HSE06@PBE gives MgZn2O3(010) [Imm2, no. 44] (9.8 Å slab) a calculated bandgap energy of 3.4 eV. Measurements on MgZn2O3 (alloy, P63mc) find a band gap of 3.99 eV (film, optical transmission).